First-principles data

Crystal; Space group; Case; Theory; Remark; Volume per atom [Å³ per atom]; measured
GaAlIn2S4; Cm; biaxially strained by +1% in the (010) plane; GGA-PBEsol; -; 23.4; -
ordered Ti0.2Zr0.8; R-3m; -; MACE-MPA-0 (machine-learned potential); -; 22.2; -
AlCu; Pmma; -; EAM (force field); doubtful: it relaxed to a cell whose proportions differ from the given one's by over 8%; 14.5; AlCu (C2/m): volume = 14.03 Å³/atom (diffraction)
Al2HgSe2; C2/m; -; GGA-PBEsol; -; 26.7; -
RuTiCN; I-4m2; -; GGA-PBEsol; -; 9.6; -
ZnAu2Zr; P4/mmm; -; r²SCAN; -; 17.6; -
Y4ZnSe7; Cm; -; r²SCAN; -; 24.8; -
beta-As2Te3; R-3m; under uniaxial strain of -1.5% in the [0001] direction; HSE06+D3(BJ); -; 25.7; unstrained As2Te3 (C2/m): volume = 28.47 Å³/atom (diffraction)
TaTlBa2O6; Fm-3m; -; GGA-PBEsol; -; 14.8; -
2H-ZnSe; -; biaxially strained by +2% in the (11-20) plane; r²SCAN; -; 23.3; unstrained ZnSe (P63mc): volume = 22.39 Å³/atom (diffraction)
zinc-blende ZnTe; -; -; LDA; -; 26.7; volume = 28.22 Å³/atom (diffraction)
LuCaS2; P4/mmm; -; TM; -; 20.4; -
Al2Se2S; Cm; -; r²SCAN+D3(BJ); -; 21.7; -
Y3Si2; P4/mbm; -; r²SCAN; -; 23.9; -
RuMnScSi2; I-4m2; -; GGA-PBEsol; doubtful: it relaxed to a cell whose proportions differ from the given one's by over 8%; 14.9; -
ordered In0.5Al0.5P; P-4m2; biaxially strained by +3% in the (001) plane; r²SCAN; -; 23.5; -